Calculated properties

compound & space group & case & functional & remark & result & observed \\
\hline
Ti₃Mo₅ & Im3̄m & - & DFT (r2SCAN) & - & bulk modulus B 204 GPa & - \\
MoCo₂Pt & I4/mmm & at 5 GPa & EAM (force field) & doubtful & volume 13 Å³ per atom & - \\
CdTaNi₂ & P4/mmm & - & optB86b-vdW & - & DOS within ~0.2 eV of EF 0.498 states/eV per atom; mean Fermi velocity ⟨vF⟩ 4.129 10⁵ m/s & - \\
PtSSe & P3m1 & at 6 GPa & DFT-LDA & - & DOS within ~0.4 eV of EF 0.264 states/eV per atom & - \\
δ-GaSe & P63mc & +2.4% shear strain between [11-20] and [0001] & HSE06+D3 & - & calculated band gap Eg 1.9 eV & GaSe (P63mc): band gap 2.3 eV (film, 3 layers, 77 K, scanning tunnelling spectroscopy) \\
HFeOSe & Pm & -3% biaxial strain in the (010) plane, other dimensions held & DFT (PBEsol) & - & total magnetic moment per atom 0.0 μB/atom & - \\
Li₃NbS₂Se₂ & Cmm2 & ε_biax = -1.6% in the (100) plane & DFT (r2SCAN) & - & calculated band gap Eg 2.8 eV & - \\
α-nickel(II) molybdate & - & ε_biax = +2.4% in the (001) plane & HISS & - & harmonic mean of the directional hole effective masses 1.302 m₀; maximum site-projected spin moment 1.780 Bohr magnetons & unstrained NiMoO4 (C2/m): ordered moment 1.45 μB (for Ni, 1.5 K, neutron powder diffraction) \\
Hf₂TiSSe₅ & P3m1 & ε_biax = +0.5% in the (0001) plane & r2SCAN+D3(BJ) & - & total energy per atom referenced to zero strain 0.434 meV/atom; direction-averaged in-plane stress σip (positive for tension) 0.744 GPa & - \\
Na₆HgSn₂ & C2/m & - & MACE-MPA-0 (machine-learned potential) & doubtful: it relaxed to a cell whose proportions differ from the given one's by over 8% & volume 30 Å³ per atom & - \\
BaCoNi3O8 & R-3m & - & DFT (r2SCAN) & without LO-TO splitting & top zone-centre optical mode 631 cm⁻¹ & - \\
YFeB & P4/nmm & at 16 GPa & r2SCAN+SOC & - & total magnetic moment per atom 0.2 μB/atom & - \\
ordered KIn₀.₅Ga₀.₅Te₂ & C2 & - & PET-MAD-S 1.6 (machine-learned potential) & doubtful: the cells may differ in a second way, such as a distortion that only some of them made, so their differences needn't come from the stated change & configurational energy relative to the ordered I4̄ structure containing 100% unlike pairs -7.839 meV/atom & - \\
C₃H₃BrN₂O₃ & P2₁/m & at 6 GPa & HSE06+D3 & - & calculated Eg (direct) 3.803 eV & - \\
MnCo4Ni & P2/m & on the lattice of MnCo4Pd & DFT (PBEsol) & - & DOS within ~0.2 eV of EF 0.997 states/eV per atom; spin polarization near the Fermi level -48.40 %; maximum site-projected spin moment 3.100 Bohr magnetons & - \\
Co₃Pt₄Cu₅ & P3m1 & +0.75% axial strain in the [112̄0] direction & DFT (r2SCAN) & - & DOS within ~0.4 eV of EF 0.653 states/eV per atom; spin polarization near the Fermi level -30.56 %; maximum site-projected spin moment 2.101 Bohr magnetons; total energy per atom referenced to zero strain 0.646 meV/atom; σ_uniaxial (tensile > 0) 1.978 GPa & - \\